Nb₆Au₇ (R3̄m) (in the Nb₆Ni₇ lattice) was studied in r2SCAN, where its calculated energy gap equals 0.00 eV.
Within r2SCAN+rVV10, HfMnCoSn (F4̄3m) is found to have a calculated energy gap of 0.15 eV.
CdCu₄S₅ (I4̄) was studied in HSE06, where its calculated energy gap equals 0.00 eV.
Pb₂SSe (R3̄m) was studied in PBEsol, where its calculated energy gap equals 0.18 eV. Measurements on PbS0.5Se0.5 (alloy, Fm-3m) find a band gap of 0.33 eV (300 K).